Calculated properties

compound	symmetry	functional	elastic shear modulus [GPa]	elastic modulus [GPa]	experimental value
CaNi3Al2	Cmmm	DFT (r2SCAN)	60	154	-
Mg2Ag6In	I4/mmm	DFT (r2SCAN)	19	54	-
MgNi8Co3(PO4)8	P1	r²SCAN+U	58	147	-
ordered Hf0.5Zr2.5C2	C2/m	DFT (r2SCAN)	105	259	-
CrF3	R-3c	r²SCAN+U	47	105	-
MoN	P63/mmc	DFT (r2SCAN)	225	562	MoN (P63mc): shear modulus = 190 GPa (ultrasonic sound velocities)
Pd3Se4	C2/m	r²SCAN+rVV10	26	70	-
CoNi6Al	Fm-3m	DFT (r2SCAN)	100	259	-
Zr2GaN	P63/mmc	DFT (r2SCAN)	99	244	-
CuMg2Nb2O8	C2/c	DFT (r2SCAN)	62	163	-
ordered Hg0.8Cd0.2Se	I-4m2	DFT-LDA	15	42	-
La15YCu16O48	Cm	r²SCAN+U	75	195	-
AgBi15Ge16Te48	C2	r²SCAN+rVV10	12	30	-
HfZr2N4	Pnma	DFT (r2SCAN)	127	321	-
Ba2CuO4	I4/mmm	DFT (r2SCAN)	48	123	-
Y3MgIn2	P-3m1	r²SCAN+rVV10	35	88	-
InGeTe3	P-31m	DFT (r2SCAN)	12	29	-
schafarzikite-type MgSb2O4	-	DFT (r2SCAN)	24	64	-
AcSnO	P4/nmm	DFT (r2SCAN)	21	57	-
CdGaSbTe	Pmn21	r²SCAN+rVV10	22	57	-
RbInO2	R-3m	r²SCAN+rVV10	53	137	-
Sr3Al2O6	R-3m	DFT (r2SCAN)	52	135	-
WAl15Bi8As8	C2	r²SCAN+rVV10	29	74	-
IrGe	Pnma	DFT (r2SCAN)	70	186	-
Ti8C3N	R-3m	DFT (r2SCAN)	67	175	-
Sr2As	I4/mmm	r²SCAN+rVV10	26	62	-
Al5Sb3Te3	Pmm2	DFT (r2SCAN)	23	57	-
Fe4CoIn2	R-3m	DFT (r2SCAN)	55	145	-
Ca2Rh3Al	R-3m	DFT (r2SCAN)	46	122	-
Y2InN	P63/mmc	DFT (r2SCAN)	56	138	-
Ca4Mn3O10	Pbca	r²SCAN+U	94	239	-
Y4HfN5	I4/m	r²SCAN+rVV10	144	347	-